Simulation summary

tetragonal Fe4RuV5 (P4/mmm, tetragonal) | DFT (r2SCAN) (remark: doubtful) | average DOS within approximately ±0.2 eV of the Fermi level 0.969 states/eV per atom | degree of spin polarisation around EF 10.45 % | GH 98.02 GPa | VRH Young's modulus 235.5 GPa | elastic tensor component C11 267.7 GPa | elastic tensor component C12 67.54 GPa
VW4O12 (I4/mmm) | r2SCAN+D3(BJ) | average DOS within approximately ±0.4 eV of the Fermi level 0.292 states/eV per atom | degree of spin polarisation around EF 27.54 % | largest single-site spin moment (m_max) 2.105 Bohr magnetons
beta-GaS (P63/mmc, hexagonal), hafnium-on-gallium substitution (HfGa), substitution level 1/16 | MGGAC | net spin magnetisation per cell 1.038 Bohr magnetons | largest single-site spin moment (m_max) 0.312 Bohr magnetons
(010)-oriented orthorhombic NiLa5Te2 surface (Pbam, orthorhombic), 12.5 Å thick | PET-OMat-S (machine-learned potential) | surface energy γ 0.61 J/m^2
orthorhombic PtRh2Y5 (Fmmm, orthorhombic), neutral rhodium vacancy (VRh), supercell size: 32 atoms, reference: pure elements | DFT (r2SCAN) | energy of formation 2.43 eV
orthorhombic ordered In0.875Al0.125P (Fmm2, orthorhombic), neutral antisite phosphorus on the indium sublattice (PIn) (site 1 of 3), calculated in a cell of 32 atoms | TM | net spin magnetisation per cell 0.000 Bohr magnetons | largest single-site spin moment (m_max) 0.000 Bohr magnetons
monoclinic ordered InTa0.5Nb0.5O4 (P2, monoclinic) | DFT (PBEsol) | static dielectric constant κ 19.0
tetragonal GaAgS2 (I4/mcm, tetragonal) | DFT (r2SCAN) | V/N 20.1 Å^3/atom; vs measured: GaAgS2 (I-42d): volume 21.15 Å³/atom (diffraction)
trigonal BaKSb (P31m, trigonal), neutral barium vacancy (VBa), calculated in a cell of 27 atoms | r2SCAN+SOC (remark: doubtful: the moment doesn't fit the electron count, so bands are partly filled on this k-mesh) | calculated widest band gap in the vicinity of the Fermi level 1.127 eV | calculated ε(lowest unoccupied) − ε(highest occupied) 0.000 eV
monoclinic Cd2Cu2Ba2S5 (C2/m, monoclinic) | BEEF-vdW (remark: doubtful: it includes the strain energy of another functional's geometry) | ΔHf -1.12 eV per atom
Hf2TiInC (P2/m), Pb substituting for In, 1 in 6 | DFT (r2SCAN) | lattice constant a 4.245 Å | unit-cell parameter b 4.467 Å | unit-cell edge length c 4.549 Å | mean distance between the dopant and its 12 nearest neighbours 3.143 Å | change in cell volume per atom 0.200 %
triclinic Mg5SrTeSe5 (P1, triclinic) | DFT (PBEsol) | V/N 22.8 Å^3/atom
(100)-oriented tetragonal Al2ZnW surface (I-4m2, tetragonal), 7.4 Å thick | r2SCAN+D3(BJ) | calculated energy gap 0.00 eV
WTaS3Se, nitrogen-on-sulfur substitution (NS) (site 1 of 3) in a sheet, substitution level 1/18 | DFT (r2SCAN) | lattice constant a 3.288 Å | unit-cell parameter b 5.699 Å | thickness t measured between outermost atomic centres 3.506 Å | mean distance between the dopant and its 3 nearest neighbours 2.010 Å | change in the in-plane area per atom -0.958 %
(010)-oriented orthorhombic Ga4PdPtSc2 surface (Amm2, orthorhombic), 8.4 Å thick | DFT (PBEsol) | average DOS within approximately ±0.2 eV of the Fermi level 0.532 states/eV per atom
orthorhombic VMgO3 (Cmcm, orthorhombic) | PBEsol+DMFT | long-time d-shell moment in the paramagnet (maximum over sites) 1.012 Bohr magnetons | max. instantaneous d moment 1.586 Bohr magnetons
ordered In0.5Ga0.5Te, lead-on-indium substitution (PbIn) in a sheet, substitution level 1/9 | r2SCAN+rVV10 (remark: doubtful) | valence band maximum below the vacuum level 4.66 eV
tetragonal Ni3Co3IrMo (P-4m2, tetragonal), aluminum-on-nickel substitution (AlNi) (next to 4 Co, 4 Ir and 4 Ni), substitution level 1/12 | DFT (r2SCAN) (remark: doubtful: it includes the strain energy of another functional's geometry) | substitution energy -1.55 eV
hexagonal AlTi4SiN2 (P-6m2, hexagonal) | PET-MAD-S 1.6 (machine-learned potential) | lowest q = 0 optical phonon frequency ν_opt (minus sign if imaginary) 117.4 cm^-1
Ru5Ni3 (P3m1), Cu substituting for Ru (site 2 of 5), 20% Cu | r2SCAN-L | degree of spin polarisation around EF -19.02 % | net spin magnetisation per cell 1.127 Bohr magnetons | largest single-site spin moment (m_max) 0.517 Bohr magnetons
wurtzite GaP (P63mc) | hybrid DFT (HSE06) | lattice constant a 3.849 Å | unit-cell edge length c 6.341 Å | D_calc 4.112 g/cc | mean NN distance 2.361 Å | mean interatomic distance between phosphorus and its 4 nearest neighbouring atoms 2.364 Å; vs measured: GaP (P63mc): a = 3.839, c = 6.34 Å (nanostructure, powder X-ray diffraction); GaP (cubic, F-43m): density 4.1 g/cm³ (293 K)
beta-WB (Cmcm), (100) surface, 7.9 Å film | DFT (r2SCAN) | vacuum work function 4.84 eV
rhombohedral Cu3AgNi (R3m, rhombohedral) | PET-OMat-S (machine-learned potential) | ΔHf 0.12 eV per atom
tetragonal ordered Sr0.75Ca0.25Ag (P4/mmm, tetragonal) | r2SCAN-L | average DOS within approximately ±0.4 eV of the Fermi level 0.709 states/eV per atom